Computed values

1. ordered Zr0.5Ti0.5Si [Pmmn]: PET-OMAD-S (machine-learned potential) lowest optical phonon frequency at Γ (imaginary shown as negative) -77.65 1/cm
2. Ge2Sn5C5 [P3m1], 1 GPa: optB88-vdW theoretical VBM–CBM gap 0.00 eV
3. 4H-carborundum: PBEsol theoretical VBM–CBM gap 2.12 eV [expt.: band gap = 3.3 eV (4H)]
4. Cu3Au-type PtCu3: PBEsol formation energy from the elements -0.13 eV/atom [expt.: formation enthalpy = -43.2 kJ/mol]
5. Pd4Ge2Si3 [Amm2]: r²SCAN+rVV10 (remark: doubtful: it includes the strain energy of another functional's geometry) formation energy from the elements -0.14 eV/atom
6. ordered W0.5Mo0.5Se3 [Amm2]: optB86b-vdW theoretical VBM–CBM gap 0.00 eV
7. ordered Si0.5Ge0.5 [R-3m]: GW (G₀W₀@PBE) theoretical direct gap Eg,dir 1.081 eV
8. hcp elemental cadmium: SCAN volume per atom 21.6 Å³ per atom [expt.: volume = 21.59 Å³/atom (diffraction)]
9. RbK5I6 [C2/m]: PBE (remark: doubtful: it includes the strain energy of another functional's geometry) formation energy from the elements -1.60 eV/atom
10. LaNdH6 [R-3m], under biaxial strain of +1.5% in the (0001) plane: PET-OMat-S (machine-learned potential) volume per atom 10.7 Å³ per atom
11. ordered Ge1.5Si1.5N4 [Pm]: PBE0 theoretical direct gap Eg,dir 5.646 eV
12. IrCu2 [I4/mmm]: PET-OMat-S (machine-learned potential) bulk elastic modulus 197 GPa
13. alpha-Zn3P2 [P42/nmc], +0.8% biaxial strain in the (001) plane: PET-OMAD-S (machine-learned potential) E_strain 0.725 meV per atom, average in-plane stress (σxx + σyy)/2 (tensile > 0) 0.806 GPa
14. MoRu [P-6m2], under biaxial strain of -3.6% in the (0001) plane: LDA DOS within ~0.2 eV of EF 0.759 states/eV per atom, Fermi-surface average of vF 6.079 10⁵ m/s
15. ordered Hf0.5Zr0.5O2 [P-4m2], under biaxial strain of +1.5% in the (100) plane: r²SCAN lowest optical phonon frequency at Γ (imaginary shown as negative) -53.34 1/cm, average high-frequency dielectric constant 4.870, n_avg (long-wavelength limit, mean over directions) 2.207
16. ZrPtSi [F-43m], in the TiPtSi lattice: PET-OMat-S+D3(BJ) (machine-learned potential) longitudinal sound speed in the polycrystalline material 5.947 km s⁻¹, transverse acoustic velocity vT in polycrystalline form 2.813 km s⁻¹, θD from the mean sound velocity 370.0 K
17. hafnium monosilicide [F-43m]: PBE E − E(Pnma) 1328 meV per atom
18. CoAgCu2 [P6/mmm]: r²SCAN total magnetic moment per atom 0.50 μB/atom
19. BaMn2Bi2 [I4/mmm]: revTPSS total magnetic moment per atom 0.00 μB/atom
20. La3ScO6 [P3m1]: MACE-MPA-0 (machine-learned potential) volume per atom 15.3 Å³ per atom
21. Zn3GeO4 [R3m], +0.5% biaxial strain in the (0001) plane: rev-vdW-DF2 out-of-plane strain ε⊥ for the (0001) orientation -0.410 %
22. ordered Ta0.5Nb0.5N [Imm2]: LDA lowest optical phonon frequency at Γ (imaginary shown as negative) 198.7 1/cm
23. ZrSi3O8 [Fmm2], -2% uniaxial strain along [001]: rigid-ion Morse (force field) E_strain 2.012 meV per atom, uniaxial tensile stress (negative in compression) -1.456 GPa
24. ordered Sc0.5Al0.5N [P3m1], uniaxial strain ε = +1.2% along [11-20]: PBE E_strain 0.941 meV per atom, uniaxial tensile stress (negative in compression) 2.034 GPa
25. ZrGe4SiN8 [C2/m]: PBE density ρ 5.810 g/cc, ⟨dNN⟩ 1.936 Å, lattice parameter along the a axis 10.33 Å, b lattice parameter 5.917 Å, c-axis lattice parameter 5.974 Å, interaxial angle β in the conventional cell 125.2 °
26. graphite (carbon) [P63/mmc], under biaxial strain of +1% in the (0001) plane: LDA E_strain 6.535 meV per atom, average in-plane stress (σxx + σyy)/2 (tensile > 0) 12.54 GPa
27. RbScNiN2 [P-4m2]: MACE-MPA-0 (machine-learned potential) (remark: without LO-TO splitting) highest optical phonon frequency at Γ 604 1/cm
28. yttrium monoaluminate [R-3c], uniaxial strain ε = -3.6% along [0001]: PBEsol (remark: without LO-TO splitting) highest optical phonon frequency at Γ 784 1/cm
29. CoPt3Al6 [P3m1], +0.8% biaxial strain in the (0001) plane: SevenNet-0 (machine-learned potential) volume per atom 15.8 Å³ per atom
30. KTaO3 [Pm-3m], -1.5% uniaxial strain along [110]: PBEsol density ρ 7.055 g/cc, ⟨dNN⟩ 2.148 Å, shortest O–neighbor distance in the first coordination shell 1.987 Å, maximum first-shell O–neighbour separation r_max 1.998 Å, average Poisson strain 0.413 % [expt.: unstrained KTaO3 (cubic perovskite, Pm-3m): density = 7.022 g/cm³ (calculated from crystal structure)]
31. ordered Zn0.5Cd0.5Al2Se4 [C2]: PBEsol+D3(BJ) theoretical VBM–CBM gap 2.05 eV
32. NbWCr2N2 [P4mm]: PET-OMat-S (machine-learned potential) volume per atom 11.0 Å³ per atom